Calculated properties

With DFT-PBEsol, we obtain for Ru a density of states within about 0.2 eV of the Fermi level of 0.766 states/eV per atom and a mean Fermi velocity of 6.999 10⁵ m/s.

With DFT (LDA), we obtain for MnBi [P6_3/mmc] a density of states within about 0.2 eV of the Fermi level of 0.536 states/eV per atom, a mean Fermi velocity of 5.319 10⁵ m/s, a spin polarisation near the Fermi level of -0.41 % and a largest spin moment on one atom of 3.149 μB. When MnBi (P63/mmc) is measured, the ordered moment is 3.5 μB (single crystal, for Mn, 300 K, single-crystal neutron diffraction).